Calculated properties

As measured, Ni (Fm-3m) has a C12 of 147.3 GPa (cubic, single crystal, 298 K), a C44 of 124.2 GPa (single crystal, 298 K) and an ordered moment of 0.62 μB (for Ni, neutron scattering). We ran DFT-LDA on Ni in Fm-3m and found that its elastic stiffness c12 is 208.7 GPa, its elastic stiffness c44 is 157.9 GPa and its largest atomic spin magnetic moment is 0.639 μB.
As measured, Co (Fm-3m) has a C12 of 160 GPa (298 K), a C44 of 92 GPa (298 K) and a Poisson's ratio of 0.337 (β (fcc), 298 K). As measured, Co (P63/mmc) has a transverse speed of sound of 3.1 km/s (293 K). As measured, Co (cubic close-packed (fcc), nanocrystalline, Fm-3m) has an ordered moment of 1.8 μB (film, 21.6 nm, for Co, 300 K, SQUID magnetometry). As measured, Co (hcp, P63/mmc) has a longitudinal speed of sound of 5798 m/s, or 5.798 km/s (polycrystal). When beta-cobalt metal is calculated with DFT (PBEsol), the elastic stiffness c12 is 192.9 GPa, the elastic stiffness c44 is 162.7 GPa, the largest atomic spin magnetic moment is 1.612 μB, the Poisson's ratio from the Hill-averaged bulk and shear moduli is 0.293, the v_L (polycrystal) is 6.424 km s⁻¹ and the polycrystalline transverse sound velocity is 3.474 km s⁻¹.
Experimentally, Fe (Im-3m) has a C12 of 141 GPa (α, single crystal), a C44 of 117 GPa (298 K, ambient conditions) and an ordered moment of 2.2 μB (bcc, for Fe, 0 K, neutron diffraction). When bcc elemental iron is calculated with r²SCAN+rVV10, the elastic stiffness c12 is 150.3 GPa, the elastic stiffness c44 is 104.9 GPa and the largest atomic spin magnetic moment is 2.778 μB.